First-principles data

PET-MAD-S 1.6 (machine-learned potential) run on GeSi2 (No. 141) finished: volume = 21.0 Å³/atom
PET-OMAD-S (machine-learned potential) run on ZrSi5C6 (R3) finished: volume = 11.2 Å³/atom
DFT (PBEsol) run on ordered TiPtS3.5Te0.5 (No. 8) finished: volume = 19.3 Å³/atom
hybrid DFT (HSE06) run on CdZn2In2O6 (No. 160), (11-20) plane strained biaxially by +3% finished: volume = 13.9 Å³/atom
PET-MAD-S 1.6 (machine-learned potential) run on La3AgAl3Ge2 (No. 189) finished: volume = 23.3 Å³/atom
rMS-RPBEl run on monoclinic tungsten diphosphide, (100) plane strained biaxially by +1.5% finished: volume = 14.9 Å³/atom [experiment: unstrained WP2 (C2/m): volume 14.60 Å³/atom (diffraction)]
DFT (PBEsol) run on LiLu2RuO6 (No. 14), uniaxial strain ∥ [010]: -0.8% finished: volume = 10.7 Å³/atom
PBEsol+D3(BJ) run on CaMg2P2 (No. 164), uniaxial strain ∥ [0001]: -2.4% finished: volume = 20.3 Å³/atom
hybrid DFT (HSE06) run on BaLaAgS3 (No. 63) finished: volume = 26.4 Å³/atom
DFT (PBEsol) run on RePt8 (I4/mmm) finished: volume = 15.0 Å³/atom
PET-OMAD-S (machine-learned potential) run on PdSn2 (No. 225), uniaxial strain ∥ [001]: +1.5% finished: volume = 22.4 Å³/atom [experiment: unstrained PdSn2 (I41/acd): volume 21.37 Å³/atom (diffraction)]
DFT (PBEsol) run on Ta3MoAu2 (No. 38) finished: volume = 16.9 Å³/atom
r2SCAN+rVV10 run on V2Cr3 (I4/mmm), +1% biaxial strain in the (110) plane finished: volume = 12.0 Å³/atom
optPBE-vdW run on IrPdCuGa (No. 216) finished: volume = 14.1 Å³/atom
mBEEF run on ordered TiPtSi0.75Ge0.25 (No. 215) finished: volume = 16.7 Å³/atom
hybrid DFT (HSE06) run on BeZnSn2P2As2 (No. 1) finished: volume = 22.4 Å³/atom